DFT results

DFT (r2SCAN) predicts that AlB2-type YB2 ((10-10) in-plane biaxial strain of -1.5%) has a resistivity at 300 K of 14.0 μΩ cm. In experiments on unstrained YB2 (P6/mmm), the resistivity is 39 μΩ cm (300 K).